Calculations on trigonal NbTaTiC3 [P3m1] with GGA-PBE yield a density of electronic states g(E) within roughly 0.4 eV on either side of the Fermi level of 0.330 states/eV per atom.
Calculations on monoclinic Ge2SiN4 [P21/m] with SevenNet-0 (machine-learned potential) yield a mean atomic volume of 11.9 Å3/atom.
Calculations on LaYGa2O6 [P-3m1] with LDA (remark: doubtful: it includes the strain energy of another functional's geometry) yield a formation energy from the elements of -2.93 eV atom⁻¹.
With GGA-PBE, we obtain for trigonal ZnMgTe2 [P3m1] a GH of 15.59 GPa, an E_Hill of 41.09 GPa, an elastic tensor component C11 of 59.76 GPa, an elastic tensor component C12 of 27.89 GPa and an elastic tensor component C13 of 22.90 GPa.
Calculations on orthorhombic AlGaZnO4 [Imma] (+3% biaxial strain in the (100) plane) with LDA yield a strain energy of 21.54 meV per atom and a mean in-plane stress σ∥ (positive = tensile) of 11.56 GPa.
Calculations on tetragonal SnMnIn2Te4 [I-42m] (+0.8% biaxial strain in the (001) plane) with GGA-PBE yield a highest spin moment of any atom of 3.950 Bohr magnetons.
Calculations on monoclinic AlGaO3 [C2/m] (-1.6% uniaxial strain along [100]) with CHGNet 0.3.0+D3(BJ) (machine-learned potential) yield a strain energy of 0.962 meV per atom and a uniaxial stress σ (positive in tension) of -1.857 GPa.
With GGA-PBEsol, we obtain for orthorhombic CoIrRuTa [Pmmm] (-1.6% uniaxial strain along [100]) a mean atomic volume of 13.6 Å3/atom.
Calculations on monoclinic NiPtNb2Si2 [P21/m] with GGA-PBE (remark: doubtful: it includes the strain energy of another functional's geometry) yield a formation energy from the elements of -0.75 eV atom⁻¹.
With r²SCAN, we obtain for monoclinic Sn3Ni2O8 [C2] a net spin moment of 0.00 μB/atom.
Calculations on cubic CoTiLa2O6 [Fm-3m] (at 8 GPa) with PBEsol+U yield a density of electronic states g(E) within roughly 0.2 eV on either side of the Fermi level of 0.442 states/eV per atom, a spin polarization near the Fermi level of -100 % and a highest spin moment of any atom of 2.695 Bohr magnetons. As measured, CoTiLa2O6 (P21/c) at ambient pressure has an ordered moment of 2.88 μB (for Co, 1.5 K, neutron powder diffraction).
With GGA-PBE, we obtain for CuZr [Pm-3m] (-1.5% biaxial strain in the (111) plane) a unit-cell edge length a of 3.255 Å, a ρ_calc of 7.455 g/cm³, a nearest-neighbor distance averaged over all atoms of 2.800 Å, a smallest first-neighbour distance of zirconium of 2.800 Å, a first-shell Zr bond distance (max.) of 2.877 Å and an ε⊥ (normal to the (111) plane) of 1.570 %. Measurements on unstrained CuZr (amorphous) find a density of 7.3 g/cm³ (melt-spun metallic glass ribbon). Measurements on unstrained CuZr (CsCl type, Pm-3m) find a = 3.262 Å.
With AM05, we obtain for hcp Cd [P63/mmc] (+2% biaxial strain in the (0001) plane) (remark: without LO-TO splitting) a top zone-centre optical mode of 131 cm⁻¹.
Calculations on WMoO6 [Amm2] (at 6 GPa) with GGA-PBE (remark: doubtful) yield a mh* (harmonic average over directions) of 1.587 m_0.
Calculations on trigonal HgCd2S3 [P3m1] with PET-MAD-S 1.6 (machine-learned potential) yield a mean atomic volume of 25.6 Å3/atom.
Calculations on rhombohedral CuTi [R-3m] with GGA-PBE yield a formation energy from the elements of 0.11 eV atom⁻¹. Measurements on CuTi (P4/nmm) find a formation enthalpy of -22.2 kJ/mol (powder, calorimetry).
Calculations on 2H-MoTe2 [P63/mmc] (+2% biaxial strain in the (0001) plane) with rVV10 (remark: without LO-TO splitting) yield a top zone-centre optical mode of 267 cm⁻¹. In experiments on unstrained MoTe2 (P63/mmc), the highest zone-centre phonon is 290 cm⁻¹ (micro-Raman).
With GW (G0W0 from LDA), we obtain for wurtzite InP [P63mc] a calculated minimum direct band gap of 1.021 eV. Measurements on InP (P63mc) find a band gap of 1.42 eV (nanostructure, 300 K, photoluminescence).
With LDA, we obtain for PbZnSeTe [R3m] (remark: doubtful) a mh* (harmonic average over directions) of 0.465 m_0.
Calculations on triclinic SnGeSi2O8 [P1] (-0.75% uniaxial strain along [001]) with r²SCAN yield an average electron effective mass of 0.69 m_0.
Calculations on trigonal ZnHgMgTe3 [P3m1] (-1.5% biaxial strain in the (0001) plane) with MACE-MPA-0 (machine-learned potential) yield a lowest zone-center optical phonon frequency (negative if imaginary) of 24.57 cm⁻¹.
Calculations on trigonal Al5GaAs6 [P3m1] (on the lattice of GaAl5P6) with PBE+D3(BJ) yield a calculated energy gap of 1.16 eV.
With GGA-PBE, we obtain for trigonal AlIn5Li6 [P3m1] (at 10 GPa) a mean atomic volume of 16.4 Å3/atom.
Calculations on rhombohedral FePSe3 [R-3] with r2SCAN+rVV10 yield a calculated energy gap of 0.56 eV. When it is measured, the band gap is 1.3 eV.